Simulation summary

Q: What does PET-OMAD-S (machine-learned potential) give for the (001) surface of TaAs2 (space group C2/m) (13.5 Å film)?
A: The surface energy σ is 1.96 J/m^2.

Task: estimate the SevenNet-0 (machine-learned potential) result for Zr2CO (space group R-3m).
Answer: bulk modulus K 197 GPa

Q: What does DFT-PBEsol give for cubic RuSe2?
A: The formation energy per atom is -0.49 eV/atom.
In the lab, RuSe2 (Pa-3) shows a formation enthalpy of -170.55 kJ/mol.

Task: estimate the DFT (LDA) result for the NbMo(010) surface (space group No. 65) (13.6 Å film).
Answer: DOS within ~0.2 eV of E_F 0.798 states/eV per atom

Q: What does DFT-PBEsol give for the VWGe2Si2(110) surface (space group No. 123) (4.6 Å film)?
A: The surface energy σ is 1.92 J/m^2.

Task: estimate the revPBE result for Sb substituting for Te in InBTeF4 (space group F-43m) (1 in 4) (remark: doubtful: the average over energy may be far from the value at the Fermi level itself, and can even change the other way).
Answer: DOS within ~0.4 eV of E_F 0.265 states/eV per atom

Q: What does rev-vdW-DF2 give for a freestanding sheet of CrPI (space group No. 160) (1 layer)?
A: The formation energy per atom is 0.12 eV/atom.

Task: estimate the DFT-PBEsol result for a (11-20) film of ThPb (about 9 Å thick, with In for the outermost Pb).
Answer: DOS within ~0.2 eV of E_F 1.134 states/eV per atom

Task: estimate the DFT (r2SCAN) result for the Hf4ZrN5(010) surface (space group No. 71) (9.0 Å film).
Answer: WF 2.09 eV

Task: estimate the HSE06@PBE result for chalcopyrite CdGeAs2 (remark: doubtful: a single step from semilocal orbitals may not be sound here).
Answer: computed width of the largest electronic gap close to E_F 0.204 eV and computed gap between the highest occupied and lowest unoccupied levels 0.204 eV
Experiment gives it a band gap of 0.53 eV (chalcopyrite, 298 K).

Task: estimate the DFT (LDA) result for a freestanding sheet of Ti2CO2 (space group No. 119) (3 layers).
Answer: IP 6.98 eV

Q: What does r2SCAN+rVV10 give for AuSn2 (space group No. 225)?
A: The DOS within ~0.4 eV of E_F is 0.460 states/eV per atom.

Q: What does DFT (LDA) give for a sheet of Ga3Te2Se (space group Cm) (1 layer)?
A: The computed bandgap energy is 1.57 eV.
When Ga3Te2Se (alloy, C2/m) is measured, the band gap is 1.78 eV (nanostructure, room-temperature photoluminescence).

Task: estimate the DFT (r2SCAN) result for a slab cut parallel to the (001) plane of CoFe (about 8 Å thick ({110} on the underlying cubic axes), with Ru for the outermost Fe).
Answer: WF 4.89 eV

Task: estimate the DFT-PBE result for a Sn dopant on an Al site (SnAl) (site 2 of 4) in Al4HfZrC5 (space group No. 8) (1 in 12).
Answer: substitutional energy 2.03 eV

Task: estimate the vdW-DF result for P substituting for C in Si5C (space group P3m1) (1 in 4) (remark: doubtful: it includes the strain energy of another functional's geometry).
Answer: substitutional energy -1.86 eV

Task: estimate the DFT-PBE result for the ScVC2(10-10) surface (space group No. 166) (4.4 Å film).
Answer: average nearest-neighbor distance 1.906 angstrom, geometric slab thickness excluding atomic radii 3.850 angstrom and shortest interatomic contact 1.562 angstrom

Q: What does DFT (r2SCAN) give for the InGa4P5(010) surface (space group No. 8) (5.8 Å film)?
A: The surface energy σ is 0.90 J/m^2.

Task: estimate the DFT-PBE result for Al2NP (space group No. 156).
Answer: formation energy per atom -0.70 eV/atom

Task: estimate the DFT-PBE result for the CuAu-type NiPt(101) surface (4.3 Å film).
Answer: computed bandgap energy 0.00 eV
Experimentally, bulk Pt0.5Ni0.5 (alloy, disordered fcc, Fm-3m) has a band gap of 0 eV (a metal, no gap).

Task: estimate the DFT (LDA) result for Li2AgIn2 (space group R3m).
Answer: DOS within ~0.4 eV of E_F 0.229 states/eV per atom

Q: What does DFT (r2SCAN) give for IrCo3Si4 (space group No. 146)?
A: The a is 6.339 angstrom and the cell length c is 7.793 angstrom.

Q: What does DFT-PBEsol give for the RuAl2(110) surface (space group No. 139) (8.9 Å film)?
A: The WF is 4.50 eV.

Q: What does PBE0 give for a neutral Ti vacancy (6-fold site) in NaBiTi2O6 (space group R3) (30-atom cell)?
A: The computed gap between the highest occupied and lowest unoccupied levels is 2.561 eV, the total magnetization of the cell is 2 Bohr magnetons and the highest spin moment of any atom is 0.708 Bohr magnetons.